DFT results

Q: What does r²SCAN give for Ta$_2$WMo$_2$ (I4mm, #107) ((001) in-plane biaxial strain of +0.75%)?
A: The electronic density of states near the Fermi level (within about 0.2 eV) is 0.490 states/eV per atom.

Task: estimate the MACE-MPA-0 (machine-learned potential) result for Pb$_3$ZrTi$_2$O$_9$ (Cmm2, #35) (+2.4% [010] uniaxial strain).
Answer: total energy per atom referenced to zero strain 2.717 meV per atom and uniaxial stress σ (positive in tension) 2.261 GPa

Task: estimate the GGA-PBEsol result for Cs$_4$NiAs$_2$Cl$_{12}$ (R-3m, #166).
Answer: cell volume per atom 27.6 Å^3/atom

Q: What does r2SCAN+rVV10 give for RhAl (P-6m2, #187) (fixed RhCo cell)?
A: The D(E$_F$) is 0.543 states/eV per atom and the mean carrier speed at the Fermi energy is 6.518 10⁵ m/s.

Q: What does LDA give for w-BN (P6$_3$mc, #186) (-3% [0001] uniaxial strain)?
A: The harmonic mean of the directional hole effective masses is 0.777 m0, the total energy per atom referenced to zero strain is 18.67 meV per atom and the uniaxial stress σ (positive in tension) is -35.65 GPa.

Task: estimate the GGA-PBE result for TaSbO5 (I4mm).
Answer: a-axis lattice constant 5.337 Å, unit cell dimension c 9.314 Å, density 4.790 g/cm³, average nearest-neighbour interatomic distance 1.915 Å, min. Ta–1NN distance 1.868 Å and maximum distance from Ta to its first-shell neighbors 1.934 Å

Task: estimate the GGA-PBEsol result for Se (Pmc2$_1$, #26) (P = 4 GPa).
Answer: cell volume per atom 20.7 Å^3/atom
In experiments on Se (P21/c) at ambient pressure, the volume is 30.13 Å³/atom (diffraction).

Task: estimate the GGA-PBE result for Ta3SbO10 (Pmm2) (remark: doubtful: it includes the strain energy of another functional's geometry).
Answer: formation enthalpy -2.40 eV per atom